Calculated properties

According to M06-2X, CrBO4 (I-4) (remark: doubtful) has a calculated maximum gap around the Fermi energy of 6.026 eV.

According to MS-PBEl, RbSb (#14) has a calculated maximum gap around the Fermi energy of 0.916 eV and a calculated E$_{LUMO}$ − E$_{HOMO}$ of 0.916 eV. Experimentally, RbSb (phase not stated) has a band gap of 0.88 eV.

At the r2SCAN level, As substituting for P in BaSiP2O8 (C2/m) (1 in 8) (remark: doubtful: the cell isn't fully relaxed) shows a calculated maximum gap around the Fermi energy of 5.692 eV and a calculated E$_{LUMO}$ − E$_{HOMO}$ of 5.692 eV.

According to r2SCAN, a neutral sodium self-interstitial ($\mathrm{Na_{i}}$) in Ag$_{3}$Na$_{2}$KP$_{2}$ (#166) (32-atom cell) has a calculated maximum gap around the Fermi energy of 0.861 eV and a calculated E$_{LUMO}$ − E$_{HOMO}$ of 0.000 eV.

At the PBE0-1/3 level, lithium replacing magnesium ($\mathrm{Li_{Mg}}$) (site 1 of 2) in InMoMg$_{2}$O$_{6}$ (#146) (1 in 8) (remark: doubtful) shows a calculated maximum gap around the Fermi energy of 3.316 eV.

At the DD-RSH-CAM level, CuBC$_{4}$N$_{4}$ (copper(I) tetracyanoborate) (#215) shows a calculated maximum gap around the Fermi energy of 7.312 eV and a calculated E$_{LUMO}$ − E$_{HOMO}$ of 7.312 eV.

According to r²SCAN0, orthorhombic lanthanum gallium oxide has a calculated maximum gap around the Fermi energy of 6.860 eV and a calculated E$_{LUMO}$ − E$_{HOMO}$ of 6.860 eV. In the lab, LaGaO3 (Pnma) shows a band gap of 4.4 eV.

According to DD-RSH-CAM, Si substituting for Zn in wurtzite ZnS (P63mc) (1 in 18) has a calculated maximum gap around the Fermi energy of 2.308 eV and a calculated E$_{LUMO}$ − E$_{HOMO}$ of 2.308 eV. In the lab, undoped ZnS (2H, P63mc) shows a band gap of 3.91 eV (2 K, gap at Gamma).

According to HSE06, a neutral vacant oxygen site ($\mathrm{Vac_{O}}$) (site 1 of 4) in BiK$_{3}$O$_{4}$ (#2) (32-atom cell) has a calculated maximum gap around the Fermi energy of 2.075 eV and a calculated E$_{LUMO}$ − E$_{HOMO}$ of 2.075 eV.

At the r2SCAN level, a neutral Na vacancy in NaAg3HfS4 (P-43m) (36-atom cell) shows a calculated maximum gap around the Fermi energy of 1.823 eV and a calculated E$_{LUMO}$ − E$_{HOMO}$ of 0.000 eV.

According to HSE12s, a neutral vacant bromine site ($\mathrm{Vac_{Br}}$) in hexagonal lanthanum tribromide (#176) (24-atom cell) has a calculated maximum gap around the Fermi energy of 3.717 eV, a calculated E$_{LUMO}$ − E$_{HOMO}$ of 0.805 eV, a net magnetic moment of the simulation cell (spin only) of 1 Bohr magnetons and a largest single-site spin moment (m$_{max}$) of 0.152 Bohr magnetons. As measured, undoped LaBr3 (P63/m) has a band gap of 5.3 eV.

According to B3LYP, arsenic replacing tantalum ($\mathrm{As_{Ta}}$) in M'-yttrium orthotantalate (1 in 4) has a calculated maximum gap around the Fermi energy of 5.925 eV and a calculated E$_{LUMO}$ − E$_{HOMO}$ of 5.925 eV. Experimentally, YTaO4 (P2/c) has an optical gap of 5.1 eV (at an unstated temperature, from absorption and luminescence, on a powder).

At the PBEsol level, a neutral Ag-on-Sr antisite in SrYAgSe3 (P21/m) (24-atom cell) shows a calculated maximum gap around the Fermi energy of 0.820 eV and a calculated E$_{LUMO}$ − E$_{HOMO}$ of 0.000 eV.

At the HSE06 level, hafnium replacing gallium ($\mathrm{Hf_{Ga}}$) in corundum-type gallium sesquioxide (25% Hf) (remark: doubtful: a hybrid seldom loses a moment, so this one has probably kept a false state from its start) shows a calculated maximum gap around the Fermi energy of 3.274 eV, a calculated E$_{LUMO}$ − E$_{HOMO}$ of 0.000 eV, a net magnetic moment of the simulation cell (spin only) of 0.111 Bohr magnetons and a largest single-site spin moment (m$_{max}$) of 0.044 Bohr magnetons. In experiments on undoped Ga2O3 (α, corundum, R-3c), the band gap is 5.1 eV.

According to HSE06+D3(BJ), chlorine replacing selenium ($\mathrm{Cl_{Se}}$) (site 2 of 2) in Ga$_{5}$InSe$_{2}$S$_{4}$ (#8) (1 in 6) has a calculated maximum gap around the Fermi energy of 1.429 eV and a calculated E$_{LUMO}$ − E$_{HOMO}$ of 0.000 eV.

According to rev-vdW-DF2, hexagonal zinc metatitanate has a calculated maximum gap around the Fermi energy of 3.049 eV and a calculated E$_{LUMO}$ − E$_{HOMO}$ of 3.049 eV. When ZnTiO3 (R-3) is measured, the band gap is 3.1 eV.

According to HSE06, scandium replacing yttrium ($\mathrm{Sc_{Y}}$) in beta-YPS (10% Sc) has a calculated maximum gap around the Fermi energy of 6.620 eV and a calculated E$_{LUMO}$ − E$_{HOMO}$ of 6.620 eV.

According to HSE06, hafnium replacing indium ($\mathrm{Hf_{In}}$) (site 2 of 2) in Al$_{2}$In$_{2}$BAs$_{5}$ (#160) (1 in 8) has a calculated maximum gap around the Fermi energy of 0.458 eV and a calculated E$_{LUMO}$ − E$_{HOMO}$ of 0.000 eV.

At the HSE06 level, a neutral vacant oxygen site ($\mathrm{Vac_{O}}$) (3-fold site) in KH$_{3}$O$_{2}$ (#14) (24-atom cell) shows a calculated maximum gap around the Fermi energy of 5.514 eV and a calculated E$_{LUMO}$ − E$_{HOMO}$ of 5.514 eV.

According to r2SCAN, indium replacing aluminum ($\mathrm{In_{Al}}$) (site 3 of 6) in Al$_{4}$As$_{3}$Sb (#8) (1 in 24) has a calculated maximum gap around the Fermi energy of 1.446 eV and a calculated E$_{LUMO}$ − E$_{HOMO}$ of 1.446 eV.

According to HSE06, Al$_{2}$BeSiN$_{4}$ (#121) has a calculated maximum gap around the Fermi energy of 4.687 eV and a calculated E$_{LUMO}$ − E$_{HOMO}$ of 4.687 eV.

According to TPSSh, BaBiO$_{3}$ (barium bismuth oxide) (#146) has a calculated maximum gap around the Fermi energy of 2.693 eV and a calculated E$_{LUMO}$ − E$_{HOMO}$ of 2.693 eV.

At the HSE06 level, a neutral vacant selenium site ($\mathrm{Vac_{Se}}$) in a sheet of Hf$_{3}$S$_{2}$SeTe$_{3}$ (36-atom cell) (remark: doubtful: the k-mesh, or the interpolation on it, may be too coarse) shows a calculated maximum gap around the Fermi energy of 0.557 eV, a net magnetic moment of the simulation cell (spin only) of 2 Bohr magnetons and a largest single-site spin moment (m$_{max}$) of 0.125 Bohr magnetons.

At the HSE06 level, a neutral Pb-on-Cd antisite in Pb2CdSe3 (P-3m1) (24-atom cell) shows a calculated maximum gap around the Fermi energy of 0.599 eV and a calculated E$_{LUMO}$ − E$_{HOMO}$ of 0.599 eV.

At the B3PW91 level, Sc$_{2}$Sr$_{3}$O$_{5}$Te (#123) shows a calculated maximum gap around the Fermi energy of 3.632 eV and a calculated E$_{LUMO}$ − E$_{HOMO}$ of 3.632 eV.

At the r2SCAN level, a neutral vacant aluminum site ($\mathrm{Vac_{Al}}$) in AlGaBeSe$_{4}$ (#82) (56-atom cell) shows a calculated maximum gap around the Fermi energy of 1.780 eV and a calculated E$_{LUMO}$ − E$_{HOMO}$ of 0.235 eV.

According to HSE06+SOC, a neutral fluorine interstitial defect ($\mathrm{F_{i}}$) in AlScMgO$_{4}$ (#74) (28-atom cell) has a calculated maximum gap around the Fermi energy of 3.338 eV, a calculated E$_{LUMO}$ − E$_{HOMO}$ of 3.338 eV, a net magnetic moment of the simulation cell (spin only) of 1 Bohr magnetons, a largest single-site spin moment (m$_{max}$) of 0.459 Bohr magnetons and a maximum absolute site-resolved orbital moment m$_{orb}$ of 0.001 Bohr magnetons.

At the rVV10 level, an I substitutional on Se in Mo₂SSeTe₂ (P1, triclinic) (1 out of 6) shows a calculated maximum gap around the Fermi energy of 0.483 eV and a calculated E$_{LUMO}$ − E$_{HOMO}$ of 0.000 eV.

According to r²SCAN+rVV10, Zn$_{6}$MgSe$_{5}$Te$_{2}$ (#160) has a calculated maximum gap around the Fermi energy of 0.757 eV and a calculated E$_{LUMO}$ − E$_{HOMO}$ of 0.757 eV.

At the GW (G₀W₀@r²SCAN) level, tetragonal dizinc titanate shows a calculated maximum gap around the Fermi energy of 4.630 eV and a calculated E$_{LUMO}$ − E$_{HOMO}$ of 4.630 eV. Experiment gives Zn2TiO4 (cubic inverse spinel, Fd-3m) an optical gap of 3.56 eV (direct Tauc plot, phase assigned within multiphase powder, diffuse reflectance Tauc plot).

According to HSE06, Zn$_{4}$Cd$_{4}$S$_{7}$Se (#156) has a calculated maximum gap around the Fermi energy of 2.275 eV and a calculated E$_{LUMO}$ − E$_{HOMO}$ of 2.275 eV.

At the HSE06 level, a neutral Rb interstitial in RbGaSbH (P3m1) (36-atom cell) shows a calculated maximum gap around the Fermi energy of 1.315 eV and a calculated E$_{LUMO}$ − E$_{HOMO}$ of 0.000 eV.